Simulation summary

## fluorite-type strontium dichloride
rVV10 results
formation enthalpy: -2.75 eV atom⁻¹
experimental value: formation enthalpy -829 kJ/mol (298 K)

## marcasite FeTe2 (Pnnm)
r2SCAN+D4 results
Fe spin moment: 0.00 μB

## chalcopyrite AGS (#122)
PBE0 results
rigidity modulus μ of the isotropic aggregate: 22.6 GPa
Young's modulus of a randomly oriented polycrystal: 60.8 GPa
effective isotropic Poisson ratio: 0.347
elastic tensor component C$_{11}$: 88.7 GPa
elastic tensor component C$_{12}$: 55.9 GPa
elastic tensor component C$_{13}$: 56.6 GPa
experimental value: shear modulus 19 GPa, Young's modulus 52 GPa, Poisson's ratio 0.37, C11 87.9 GPa (chalcopyrite, Brillouin scattering), C12 58.4 GPa (tetragonal, single crystal, 298 K), C13 59.2 GPa (tetragonal, single crystal, 298 K)

## Sr3Cr2O8 (R-3m)
revPBE+D3 results
cell length a: 5.585 angstrom
c-axis length: 20.237 angstrom
experimental value: a = 5.572, c = 20.172 Å (trigonal R-3m, 300 K, powder XRD)

## A15 Mo$_{3}$Ga
r2SCAN-L results
mean atomic volume: 15.2 Å3/atom
experimental value: volume 15.05 Å³/atom (2 K, diffraction)

## γ′-trinickel aluminide
r2SCAN0 results
Debye temperature T$_{D}$: 444 K
experimental value: Debye temperature 462 K (from elastic constants, from measured elastic moduli)

## zincochromite (zinc chromite)
optB86b-vdW results
cell length a: 8.324 angstrom
experimental value: a = 8.319 Å (X-ray powder diffraction)

## rhombohedral cadmium(II) chloride (#166)
revPBE results
remark: it relaxed far from the starting structure
cell length a: 3.966 angstrom
c-axis length: 23.817 angstrom
experimental value: a = 3.846, c = 17.479 Å

## Zn2In2S5 (R3m)
optB86b-vdW results
mean atomic volume: 22.1 Å3/atom
experimental value: volume 22.00 Å³/atom (diffraction)

## rhombohedral tetraboron carbide
vdW-DF-cx results
bulk modulus: 227 GPa
experimental value: bulk modulus 247 GPa

## uraninite (uranium(IV) oxide)
vdW-DF3-opt2 results
cell length a: 5.391 angstrom
experimental value: a = 5.46 Å (cubic)

## Zn2MoO4(SeO3) (P21)
optB86b-vdW results
cell length a: 5.162 angstrom
unit-cell edge length b: 8.315 angstrom
c-axis length: 7.238 angstrom
lattice parameter β: 98.85 °

## cubic trieuropium tetrasulfide (#220)
vdW-DF-cx results
cell length a: 8.440 angstrom
experimental value: a = 8.527 Å (Th3P4 type)

## cubic disodium molybdate (#227)
BLYP results
formation enthalpy: -2.25 eV atom⁻¹
experimental value: formation enthalpy -364 kcal/mol (298 K)

## cubic dimagnesium silicide (#225)
B3LYP results
mean atomic volume: 21.5 Å3/atom
experimental value: volume 21.34 Å³/atom (diffraction)

## HgF (I4/mmm)
r2SCAN+rVV10 results
mean atomic volume: 17.8 Å3/atom
experimental value: volume 18.25 Å³/atom (diffraction)